HfMoPtS6 (#156)
functional: r2SCAN+rVV10
volume: 20 Å³ per atom

WC-type MoP, +1.5% (0001) biaxial strain
functional: MS2
volume: 15 Å³ per atom
lab value: unstrained MoP (P-6m2): volume = 14.35 Å³/atom (diffraction)

Ca2ZnTe3 (#182)
functional: r2SCAN+SOC
volume: 30 Å³ per atom

Mo3Pt (#10)
functional: r2SCAN meta-GGA
volume: 16 Å³ per atom
lab value: Mo3Pt (Pm-3n): volume = 15.50 Å³/atom (diffraction)

SrPdSb (#187), uniaxially strained by +3% along [1-100]
functional: rev-vdW-DF2
volume: 27 Å³ per atom

ZrRhNiGa (#216)
functional: r2SCAN meta-GGA
volume: 15 Å³ per atom

Sr2ZnO3 (#44)
functional: SevenNet-l3i5+D3(BJ) (machine-learned potential)
remark: doubtful
volume: 15 Å³ per atom

CsCo2P2 (I4/mmm), +0.8% uniaxial strain along [001]
functional: r2SCAN meta-GGA
volume: 20 Å³ per atom

BaOsRuO6 (P312)
functional: MACE-MPA-0 (machine-learned potential)
volume: 16 Å³ per atom

zinc-blende CdSe (#216)
functional: r2SCAN meta-GGA
volume: 29 Å³ per atom
lab value: CdSe (P63mc): volume = 28.05 Å³/atom (diffraction)

Zn5InTe (#123)
functional: OFR2
volume: 19 Å³ per atom

Ga5AlP4As2 (#156)
functional: MS-PBEl
volume: 22 Å³ per atom